First-principles data

- CuMn$_2$O$_6$H (Pmn2$_1$), pH: 12.5: a Pourbaix diagram (r2SCAN+rVV10, with tabulated energies of ions and oxides) driving force to decompose in water at pH 12.5 and 1.23 V 0.03 eV per atom, share of its atoms other than O and H that dissolve or leave as gas at pH 12.5 and 1.23 V 0.0 %, volume of the solids with oxygen that it turns into at pH 12.5 and 1.23 V, over its own 0.9